NbV3S8 (Imm2) by r2SCAN+D3(BJ) → average volume per atom 18 Å^3/atom
hexagonal Sc6RuGa2 (P-62m) by GGA-PBEsol → average volume per atom 20 Å^3/atom
LuPdAl (P-62m) by r²SCAN → average volume per atom 19 Å^3/atom
Cd4ZnS4Se (Imm2) by HSE → average volume per atom 25 Å^3/atom
monoclinic SnSiO4 (Cc) by GGA-PBEsol → average volume per atom 17 Å^3/atom
S (C2221) by rev-vdW-DF2 → average volume per atom 24 Å^3/atom; vs experimental value: S (Fddd): volume 26.15 Å³/atom (293 K, diffraction)
Ta3Si5Ge (C2) by GGA-PBEsol → average volume per atom 15 Å^3/atom
monoclinic SnGeSe2 (P21/m) by rVV10 → average volume per atom 27 Å^3/atom